First-principles data

compound  space group  case  functional  remark  result  experimental value
tetragonal Cu2GaInTe4  I-42m  Al_In center, 1 in 4  SOGGA11  -  calculated largest energy gap near the Fermi level 0.216 eV; calculated occupied-unoccupied gap 0.216 eV  Cu2GaInTe4 (alloy, I-42d): band gap = 1.27 eV (film, optical absorption)
orthorhombic bismuth trioxide  Pbcn  -  r2SCAN meta-GGA  -  calculated largest energy gap near the Fermi level 2.394 eV; calculated occupied-unoccupied gap 2.394 eV  Bi2O3 (α): band gap = 2.85 eV (indirect)
Cs2InCl5  P4/mmm  Br substituting for Cl (6-fold site), 1 in 20  DD-r²SCANH  -  calculated largest energy gap near the Fermi level 6.431 eV; calculated occupied-unoccupied gap 6.431 eV  -
MgZn2S2Se  Imm2  Sb substituting for Mg, 1 in 9  GW (G0W0 from r²SCAN)  doubtful  calculated largest energy gap near the Fermi level 1.136 eV  -
trigonal AlBGa2P4  P3m1  Si_P center (next to 1 Al and 3 Ga), 1 in 16  DFT (PBEsol)  -  calculated largest energy gap near the Fermi level 0.202 eV; calculated occupied-unoccupied gap 0.000 eV  -
monoclinic Ge5Si  P21  Sn_Ge center (site 2 of 5), 1 in 20  HSE06 hybrid DFT  -  calculated largest energy gap near the Fermi level 0.473 eV; calculated occupied-unoccupied gap 0.473 eV  -
rhombohedral AlInN4Sc2  R3m  C_N center (next to 3 Al and 3 In), 1 in 16  r²SCAN+rVV10  doubtful: the moment doesn't fit the electron count, so bands are partly filled on this k-mesh  calculated largest energy gap near the Fermi level 0.807 eV; calculated occupied-unoccupied gap 0.000 eV  -
zinc-blende ZnO  -  As_Zn center, 1 in 16  HSE06 hybrid DFT  -  calculated largest energy gap near the Fermi level 1.902 eV; calculated occupied-unoccupied gap 0.000 eV  undoped ZnO (zinc blende, F-43m): band gap = 3.27 eV
trigonal Na2O2Sr  P-3m1  -  LDA (VWN)  -  calculated largest energy gap near the Fermi level 2.700 eV; calculated occupied-unoccupied gap 2.700 eV  -
monoclinic OS2Y2  P21/c  Te_S center (5-fold site), 1 in 16  HSE06 hybrid DFT  -  calculated largest energy gap near the Fermi level 3.139 eV; calculated occupied-unoccupied gap 3.139 eV  -
monoclinic GeLu2O7Si  Cm  Ga_Si center, 1 in 4  MN15  doubtful  calculated largest energy gap near the Fermi level 4.319 eV  -
karrooite (magnesium dititanate)  Cmcm  vanadium incorporated on the Ti sublattice, 1 in 12  r2SCAN meta-GGA  doubtful  calculated largest energy gap near the Fermi level 1.935 eV  undoped MgTi2O5 (Cmcm): band gap = 3.6 eV (298 K)
Ca2GeO4  Fddd  In substituting for Ge, 1 in 4  HSE12  -  calculated largest energy gap near the Fermi level 4.033 eV; calculated occupied-unoccupied gap 1.169 eV; total magnetization of the cell 1 μ_B; largest single-site spin moment (m_max) 0.238 μ_B  -
monoclinic O5SnW  C2  Al_Sn center, 1 in 4  DFT (PBEsol)  -  calculated largest energy gap near the Fermi level 2.351 eV; calculated occupied-unoccupied gap 0.016 eV  -
Cd4Hg2Se3Te3  P3m1  Au substituting for Hg (next to 1 Se and 3 Te), 1 in 6  HSE06 hybrid DFT  -  calculated largest energy gap near the Fermi level 0.203 eV; calculated occupied-unoccupied gap 0.000 eV  -
rhombohedral BiF6Mo  R-3  -  optB88-vdW  -  calculated largest energy gap near the Fermi level 1.449 eV; calculated occupied-unoccupied gap 1.449 eV  -